## YZr2Co2NiSb3 (P3m1)
DFT-r2SCAN results
density: 7.73 g/cm³
energy above competing phases: 18 meV/atom
cohesive energy: 4.96 eV/atom

## RbHg2AlTe4 (P3121), temperature: 300
Boltzmann equation in r²SCAN results
mean lattice thermal conductivity at 300 K by the Boltzmann equation in r2SCAN: 0.32 W/(m K)
lattice thermal conductivity in its worst direction at 300 K by the Boltzmann equation in r2SCAN: 0.20 W/(m K)
ratio of the best direction's lattice thermal conductivity to the worst's at 300 K by the Boltzmann equation in r2SCAN: 1.97
mean width of the phonons, as a share of their frequency, in r2SCAN at 300 K: 4.0 %
share of the lattice thermal conductivity that is tunnelling between modes in r2SCAN at 300 K: 30 %

## LiPtCu₆ (Fm3̄m)
DFT-r2SCAN results
volume: 12.1 Å³ per atom

## BaSn₂O₅ (Cmce)
DFT-HSE06 results
formation energy: -1.93 eV per atom

## KGa₃Al₂SnP₆ (P3m1), (112̄0) surface
DFT-r2SCAN results
work function: 4.61 eV

## Ba₉Pb₁₆Zr₆Ti₂O₂₅Se₂S₁₄ (Fmm2)
DFT-r2SCAN results
net magnetic moment: 0.00 μB per atom

## SrCaMn₂Bi₂H₂ (P4mm), (100) surface
DFT-r2SCAN results
surface energy: 0.82 J/m²

## Cd5P2I4 (C222)
r²SCAN+rVV10 results
volume: 33.6 Å³ per atom

## NaBaNb₂O₆ (Fm3̄m), (210) surface
DFT-r2SCAN results
surface energy: 1.43 J/m²

## NaCdBSe₃ (P1̄)
r²SCANh, of the electrons alone, at long wavelengths results
birefringence: 0.451
refractive index: 2.243

## CaMnO3 (Pnma), start: r²SCAN
G₀W₀@r²SCAN results
band gap by G0W0 from r2SCAN: 2.27 eV
least direct gap within one spin by G0W0 from r2SCAN: 2.28 eV
splitting of the conduction edge between the spins by G0W0 from r2SCAN: 0.00 eV
splitting of the valence edge between the spins by G0W0 from r2SCAN: 0.00 eV
lab value: band gap 1.55 eV (onset of optical conductivity)

## nitrosyl hexafluoroarsenate ((NO)(AsF₆)) (Pa3̄)
r²SCAN+rVV10 results
net magnetic moment: 0.00 μB per atom

## Tl₃Ni₄InO₁₄ (R3̄m), temperature: 900, bands: hse06, carriers: electrons, doping: 19
r²SCAN's bands fitted to HSE06's (with spin-orbit coupling) results
band gap of the bands used, in HSE06 with spin-orbit coupling: 2.23 eV

## Zr₃N₂ (Immm)
DFT-r2SCAN results
ratio of the second-greatest to the greatest of the three principal plasma energies: 0.66
share of sunlight that a flat surface absorbs: 43 %
transmittance of daylight through a film 10 nm thick: 23 %
plasmonic quality −ε1/ε2 at 633 nm: 0.05
reflectance at 633 nm: 58 %
contrast of the reflectance between polarisations at 633 nm: 9 points

## Mg₂ScNbO₆ (R3), temperature: 300
DFT-r2SCAN results
lattice thermal conductivity in its best direction at 300 K by the Boltzmann equation in r2SCAN: 9.03 W/(m K)
mean lattice thermal conductivity with one isotope of each element at 300 K by the Boltzmann equation in r2SCAN: 8.89 W/(m K)
share of the heat-carrying phonons' scattering that is by four-phonon collisions at 300 K by the Boltzmann equation in r2SCAN: 3.0 %
free path beyond which half of the heat is carried at 300 K by the Boltzmann equation in r2SCAN: 49.7 nm
lattice thermal conductivity along a at 300 K by the Boltzmann equation in r2SCAN: 8.78 W/(m K)
lattice thermal conductivity along b at 300 K by the Boltzmann equation in r2SCAN: 8.78 W/(m K)

## Pd₁₂P₂H₅ (Pmm2), spin-orbit: if heavy
r²SCAN with the coupling to phonons results
Sommerfeld coefficient γ in r2SCAN, with any correction for spin-orbit coupling: 20.85 mJ/(mol K²)